DFT results

[PBE] ScInAlN₃ [Cm]: mh* (harmonic average over directions) = 1.562 mₑ
[PBEsol] AgYF₄ [R3̄m]: mh* (harmonic average over directions) = 3.637 mₑ
[SCAN] rubidium niobate (RbNbO₃) [P4mm] (remark: doubtful): mh* (harmonic average over directions) = 1.624 mₑ
[PBE] rocksalt strontium monosulfide: mh* (harmonic average over directions) = 0.535 mₑ
[PBEsol] CdMg₃Se₄ [Cm]: mh* (harmonic average over directions) = 0.433 mₑ
[PBE] Sc₂GaAlO₆ [R3] (remark: doubtful): mh* (harmonic average over directions) = 1.322 mₑ
[GLLB-SC] AlGaN₂ [P3m1], 1 + 1 superlattice: mh* (harmonic average over directions) = 0.761 mₑ
[PBEsol] SiGeN₂O [Cm], 2 + 2 superlattice: mh* (harmonic average over directions) = 2.748 mₑ
[LDA] Ga2ScAlAs4 [Pm], 1 + 1 superlattice (remark: doubtful): mh* (harmonic average over directions) = 0.106 mₑ
[PBE] BST 50/50 (BaSrTi₂O₆) [P4mm], 2 + 2 superlattice: mh* (harmonic average over directions) = 1.355 mₑ
[GLLB-SC] Mg₆SSe₅ [Cm] (remark: doubtful): mh* (harmonic average over directions) = 0.669 mₑ
[PBE] Tl₂TeCl₆ [Fm3̄m]: mh* (harmonic average over directions) = 5.697 mₑ
[optB88-vdW] hexagonal delafossite copper scandium oxide (remark: doubtful): mh* (harmonic average over directions) = 1.957 mₑ
[mBJ] AlSbO₃ [Pm3̄m]: mh* (harmonic average over directions) = 0.378 mₑ
[PBE] Ge2N2O [Cmc21]: mh* (harmonic average over directions) = 1.675 mₑ
[PBEsol] Zn₂SeS [P3m1], 2 + 2 superlattice: mh* (harmonic average over directions) = 0.323 mₑ
[PBEsol] InGaAl₂AsP₂Sb [Pm], 2 + 2 superlattice (remark: doubtful: the gap is so narrow that the bands may be inverted): mh* (harmonic average over directions) = 0.159 mₑ
[revPBE] AlGaP₂ [P4̄m2], 2 + 2 superlattice: mh* (harmonic average over directions) = 0.282 mₑ
[PBEsol] LiScSeS [P6̄m2], 3 + 3 superlattice: mh* (harmonic average over directions) = 0.696 mₑ
[r2SCAN] Sr₂ZrTiO₆ [P4/mmm], 1 + 1 superlattice (remark: doubtful): mh* (harmonic average over directions) = 1.297 mₑ
[PBE+D3(BJ)] 2H-WSe2 [P63/mmc]: mh* (harmonic average over directions) = 0.832 mₑ, maximum zone-centre vibrational frequency of the computational cell = 305.5 cm-1; vs observed: WSe2 (2H (Bernal-stacked) bilayer, P63/mmc): hole mass = 0.38 m_e (few layers, 2 layers, scanning SET compressibility)
[mBJ] CdHgZn₂Se₂Te₂ [Pmm2], 1 + 1 superlattice (remark: doubtful): mh* (harmonic average over directions) = 0.303 mₑ
[PBEsol] MgZnS₂ [P3m1]: mh* (harmonic average over directions) = 0.494 mₑ
[PBE] LaScAg2O4 [P2/m], 1 + 1 superlattice (remark: doubtful): mh* (harmonic average over directions) = 0.931 mₑ
[r2SCAN] Al₂AsP [P3m1], 2 + 2 superlattice: mh* (harmonic average over directions) = 0.375 mₑ
[PBEsol] K₂PtSeS [Pmmm], 1 + 1 superlattice: mh* (harmonic average over directions) = 1.318 mₑ
[rev-vdW-DF2] Sn₂Ge₂SSeTe₂ [Pm], 2 + 2 superlattice (remark: doubtful: the gap is so narrow that the bands may be inverted): mh* (harmonic average over directions) = 0.206 mₑ
[PBE] YScAlInN₄ [Cm], 1 + 1 superlattice: mh* (harmonic average over directions) = 0.642 mₑ
[GLLB-SC] Sn₄SSe₂Te [Pm]: mh* (harmonic average over directions) = 0.416 mₑ
[rev-vdW-DF2] PbGeZn₂O₄ [P4mm], 2 + 2 superlattice: mh* (harmonic average over directions) = 0.859 mₑ
[rSCAN] strontium dioxide (SrO₂) [I4/mmm]: mh* (harmonic average over directions) = 2.384 mₑ
[LDA] MgSn₂I₆ [P3̄1m]: mh* (harmonic average over directions) = 0.396 mₑ